1. Li2SiS3 (Cmc21), at 4 GPa: r²SCAN length of lattice vector a 11.29 angstrom, b-axis lattice constant 6.553 angstrom, cell parameter along the c axis 5.837 angstrom, calculated density 2.125 g/cm^3, mean NN distance 2.169 angstrom, minimum first-shell coordination distance d_min of Li 2.337 angstrom [expt.: Li2SiS3 (Cmc21): a = 11.664, b = 6.735, c = 5.926 Å (300 K, powder X-ray diffraction, on the paper's own axes); Li2SiS3 (equilibrium orthorhombic, Cmc21) at ambient pressure: density 1.97 g/cm³ (calculated from lattice parameters)]
2. MgVI4 (R-3m): rVV10 lowest ω_opt(Γ) (< 0 if imaginary) 19.21 1/cm
3. K2CdGeSe4 (I-4): LDA directional harmonic mean hole mass ⟨1/m_h*⟩⁻¹ 0.560 mₑ
4. RuCuGa (P4/nmm): HSE06 ΔH_f -0.17 eV/atom
5. BaSrBiTaO6 (Cm): r2SCAN+D3(BJ) (remark: doubtful: it includes the strain energy of another functional's geometry) energy of mixing ΔE_mix (reference states: Ba2BiTaO6 and Sr2BiTaO6, both in space group C2/m) 5.855 meV/atom
6. In4AlSb3P2 (Cm), +1% isotropic strain within the (001) plane: optB86b-vdW strain energy E_s 1.303 meV/atom, ⟨σ_∥⟩ (tension positive) 0.714 GPa
7. C40 chromium disilicide, under biaxial strain of -3% in the (0001) plane, other dimensions fixed: r²SCAN theoretical lowest direct bandgap 0.937 eV [expt.: unstrained CrSi2 (P6222): smallest direct gap 0.67 eV (optical absorption)]
8. ZrCo2P2 (P-3m1): PBEsol in-plane ρλ product 10.92 10⁻¹⁶ Ω m², out-of-plane (c-axis) ρλ product 8.834 10⁻¹⁶ Ω m², Poisson's ratio (Voigt–Reuss–Hill average) 0.302, polycrystalline longitudinal sound velocity 6.852 km s⁻¹, polycrystalline transverse sound velocity 3.648 km s⁻¹, elastic Debye temperature θ_D 507.4 K